Simulation summary

Fe3GaNi4 [I4/mmm]
functional: DFT-r2SCAN
shear modulus: 78 GPa
Young's modulus: 205 GPa

CaIn2O4 [Fd-3m]
functional: DFT-HSE06
calculated band gap: 3.58 eV
measured: CaIn2O4 (orthorhombic, Pnma): band gap = 3.88 eV (powder, diffuse reflectance)

alpha-P4S3
functional: DFT-HSE06
calculated band gap: 3.35 eV

HfGaGe [Cmcm], (021) surface
functional: DFT-r2SCAN
work function: 4.17 eV

InO6Y3 [R-3]
functional: PBE0
calculated least direct gap: 6.12 eV
calculated band gap with spin-orbit coupling: 5.94 eV
density: 5.51 g/cm³
energy above competing phases: 8 meV/atom
measured: Y1.5In0.5O3 (alloy, Ia-3): band gap = 4.7 eV (film, UV-vis transmission)

NbNiOs [P63/mmc]
functional: DFT-r2SCAN
magnetic moment: 0.00 μB/atom

Al2CuLiS4 [I-4]
functional: DFT-r2SCAN
electronic permittivity by r2SCAN: 4.97

AsMgPSn [I212121]
functional: G0W0 with spin-orbit coupling
calculated band gap: 1.79 eV

ordered Mg0.75Zn0.25S [P-43m]
functional: DFT-r2SCAN
calculated least direct gap: 3.58 eV

ZrSi29N40 [Pm]
functional: DFT-r2SCAN
magnetic moment: 0.00 μB/atom

BiPd [P63/mmc]
functional: DFT-r2SCAN
magnetic moment: 0.00 μB/atom

Cu72InSi23 [P-6m2], spin-unpolarized
functional: DFT-r2SCAN
formation energy: -0.05 eV/atom

Rh2V3 [I4/mmm]
functional: DFT-r2SCAN
volume: 13.5 Å³/atom

AgSe3Th4 [I4/mmm]
functional: r²SCAN+rVV10
formation energy: -1.32 eV/atom

Sr3EuO4 [Cmmm]
functional: r²SCAN+rVV10
bulk modulus: 99 GPa

H2Si [Cmcm]
functional: DFT-HSE06
calculated least direct gap: 4.09 eV
density: 0.89 g/cm³
energy above competing phases: 30 meV/atom

Au9NO11Si2 [P1]
functional: DFT-r2SCAN
formation energy: -0.64 eV/atom

MgZn2S3 [Cc]
functional: DFT-r2SCAN
density: 3.38 g/cm³
energy above competing phases: 19 meV/atom
cohesive energy: 3.43 eV/atom

CuLi16S32Tl15Zn16 [P1]
functional: r²SCANh
density: 5.26 g/cm³

C2O6Sn [R-3], H interstitial defect
functional: the study of a defect (r²SCAN+rVV10, against HSE06's band edges)
defect's formation energy in mid-gap, under the growth that favours it: 0.34 eV

Ga3RhY3 [Cmcm]
functional: DFT-r2SCAN
bulk modulus: 83 GPa

FeCo5 [Cmmm], (131) surface
functional: PET-MAD, on structures that it relaxed and DFT didn't
remark: on (131), O next to Fe, H to Co and Fe
barrier to splitting adsorbed H2O by a learned potential, which relaxed the structures: 0.63 eV
transition-state energy for splitting H2O by a learned potential, which relaxed the structures: -0.14 eV

BaIn2Ir [Cmcm]
functional: DFT-r2SCAN
density: 8.81 g/cm³
energy above competing phases: -5 meV/atom
cohesive energy: 3.99 eV/atom
states at Fermi level: 0.48 per eV per atom

As3Ti4 [I-43d]
functional: DFT-r2SCAN
remark: −0.78 eV on another face
adsorption energy of H by r2SCAN: -1.017 eV